{"formula": "L12 Pt3Sn", "sg": "Pm-3m", "xc": "WC", "average DOS within approximately ±0.2 eV of the Fermi level [states/eV per atom]": 0.308, "average vF [10⁵ m/s]": 3.121}
{"formula": "2H-AgGaO2", "sg": "P63/mmc", "xc": "PBEsol", "crystal density [g/cm^3]": 7.284, "average nearest-neighbor distance [Å]": 2.019, "a [Å]": 2.987, "c lattice constant [Å]": 12.37, "mean bond length between the Ag site and its 2 nearest neighbours [Å]": 2.084}
{"formula": "zirconium niobium silicide ZrNbSi2", "sg": "R-3m", "xc": "SevenNet-0 (machine-learned potential)", "remark": "doubtful: it relaxed to a cell whose proportions differ from the given one's by over 8%", "frequency of the lowest Γ-point optical mode (negative values denote imaginary frequencies) [1/cm]": 169.4}
{"formula": "HfTi3CN3", "sg": "P4mm", "xc": "LDA", "calculated band gap [eV]": 0.00}
{"formula": "sodium scandium sulfide NaScS2", "sg": "R-3m", "xc": "PET-OMAD-S (machine-learned potential)", "Voigt–Reuss–Hill shear modulus [GPa]": 35.07, "Young's modulus (Voigt–Reuss–Hill average) [GPa]": 86.27, "highest phonon frequency at q = 0 for the cell used in the calculation [1/cm]": 338.1, "polycrystalline Poisson's ratio ν (Hill average)": 0.230, "vL (polycrystal) [km s⁻¹]": 5.989, "vt (polycrystal) [km s⁻¹]": 3.546}
{"formula": "intermetallic Mo3Ni", "sg": "Pm-3m", "xc": "PBEsol", "bulk modulus B [GPa]": 264}
{"formula": "CsCl-type AgMg", "xc": "PBE", "volume [Å^3/atom]": 18.5, "observed": "volume 16.85 Å³/atom (diffraction)"}
{"formula": "AlB2-type yttrium diboride", "sg": "P6/mmm", "xc": "PBEsol", "phonon resistivity ρph perpendicular to c at T = 300 K [micro-ohm cm]": 12.14, "phonon-limited resistivity along the c axis at 300 K [micro-ohm cm]": 14.91, "electron-phonon coupling constant λ": 0.381, "mean free path of electrons at 300 K [nm]": 10.03, "observed": "resistivity 39 μΩ cm (AlB2 type, single crystal, in the basal plane), resistivity 39 μΩ cm (300 K)"}